First-principles data

When α-Co [P6$_{3}$/mmc] (applied [1$\bar{1}$00]–[0001] shear of +1.5%) is calculated with PBEsol+SOC, the magnetic moment is 1.58 μ_B/atom. In experiments on unstrained Co (P63/mmc), the saturation moment per atom is 1.73 μB (bulk value).
When MnMo$_{2}$V [F$\bar{4}$3m] is calculated with vdW-DF3-opt2, the mean atomic volume is 13.6 Å^3/atom.
When beta-PbO$_{2}$ [P4$_{2}$/mnm] (-0.75% uniaxial deformation along [100]) is calculated with PBEsol, the lowest zone-center optical phonon frequency (negative if imaginary) is -27.51 cm⁻¹.
When Hf$_{2}$TiCN$_{2}$ [I4mm] is calculated with r2SCAN, the ρ$_{0λ}$ along c is 14.54 10⁻¹⁶ Ω m².
When Ta2MoN3 [R32] is calculated with RPA@r²SCAN, the energy relative to the composition-weighted average of MoN and TaN in their P$\bar{6}$m2 forms is 1.875 meV atom⁻¹.
We ran PBEsol on AlAgGeSe$_{2}$S$_{2}$ [C2] and found that its orientationally averaged electronic relative permittivity ε$_{r}$,∞ is 7.723 and its n$_{∞}$ (orientational average) is 2.779.
When HfAgBaNaSe$_{4}$ [I$\bar{4}$] is calculated with HISS, the calculated electronic band gap is 2.80 eV.
When ordered Hg$_{0.75}$Zn$_{0.25}$S$_{0.25}$Te$_{0.75}$ [R3m] is calculated with LDA, the lowest zone-center optical phonon frequency (negative if imaginary) is 17.49 cm⁻¹.
When In$_{2}$Pd [I4/mcm] (+1.6% isotropic strain within the (100) plane) is calculated with PBEsol (remark: doubtful), the strain energy is 3.926 meV atom⁻¹.
When β-TiBr$_{3}$ [P6$_{3}$/mcm] (under 2 GPa) is calculated with r²SCAN+D3(BJ), the mean atomic volume is 25.4 Å^3/atom. When TiBr3 (R-3) at ambient pressure is measured, the volume is 28.21 Å³/atom (diffraction).
We ran r2SCAN on AlInTe2 [P4/mmm] and found that its DOS within ~0.4 eV of E$_{F}$ is 0.378 states/eV per atom, its maximum zone-centre vibrational frequency of the computational cell is 137.6 cm⁻¹ and its energy relative to the composition-weighted average of InTe and AlTe in their Fm$\bar{3}$m forms is 38.89 meV atom⁻¹.
When AlRhW$_{2}$ [I4/mmm] is calculated with HSE06, the E$_{f}$ is -0.23 eV per atom.
When AgCuSc [I4mm] is calculated with rev-vdW-DF2, the DOS within ~0.2 eV of E$_{F}$ is 0.396 states/eV per atom and the mean Fermi speed is 5.043 10⁵ m/s.
We ran r2SCAN on PtLi$_{2}$Rb$_{2}$O$_{4}$ [C2/m] and found that its mass density is 6.304 g/cc, its average distance from each atom to its closest neighbor is 2.108 angstrom, its lattice parameter a is 12.06 angstrom, its b lattice parameter is 3.300 angstrom, its c is 6.169 angstrom and its conventional-cell β is 107.8 °.
When BiNbMg$_{4}$N$_{6}$ [Cm] is calculated with PET-OMat-S+D3(BJ) (machine-learned potential), the E$_{f}$ is -0.63 eV per atom.
We ran rev-vdW-DF2 on ZnGeSe$_{2}$ [R3m] and found that its C$_{13}$ is 27.10 GPa, its C$_{33}$ is 78.33 GPa, its C$_{44}$ is 18.22 GPa and its Poisson's ratio (Voigt–Reuss–Hill average) is 0.304.
We ran PBEsol on CoHf$_{4}$P [I422] (remark: without LO-TO splitting) and found that its maximum zone-center phonon frequency (no LO-TO splitting) is 349 cm⁻¹.
When GaAlTe$_{3}$ [P2$_{1}$/m] is calculated with HSE06+D3(BJ), the calculated electronic band gap is 1.12 eV.
We ran r2SCAN on Al$_{3}$RhMg$_{2}$ [P6$_{3}$/mmc] and found that its mass density is 3.856 g/cc, its average distance from each atom to its closest neighbor is 2.718 angstrom, its lattice parameter a is 5.248 angstrom, its c is 8.393 angstrom and its ⟨d$_{NN}$⟩ (Rh site, 6-fold coordination) is 2.580 angstrom.
When Cd3Sn2ZnO6 [C2] is calculated with LDA (remark: doubtful: it includes the strain energy of another functional's geometry), the E$_{f}$ is -1.29 eV per atom.
We ran optB88-vdW on ordered CaOBr$_{0.5}$Cl$_{0.5}$ [C2/m] (remark: doubtful: it includes the strain energy of another functional's geometry) and found that its E$_{f}$ is -2.44 eV per atom.
We ran MS0 on ZnCd$_{2}$CaSe$_{4}$ [R3m] (under 2 GPa) and found that its mean atomic volume is 27.8 Å^3/atom.
We ran PET-MAD-S 1.6 (machine-learned potential) on AgLiCsCl$_{2}$I [P2$_{1}$] and found that its mean atomic volume is 32.8 Å^3/atom.
We ran PET-MAD-S 1.6 (machine-learned potential) on NbMoTi$_{2}$C$_{4}$ [P4mm] and found that its Hill-averaged shear modulus G$_{H}$ is 158.2 GPa, its Young's modulus (Voigt–Reuss–Hill average) is 394.3 GPa, its C$_{11}$ is 458.5 GPa, its C$_{12}$ is 219.9 GPa, its C$_{13}$ is 99.58 GPa and its C$_{33}$ is 572.3 GPa.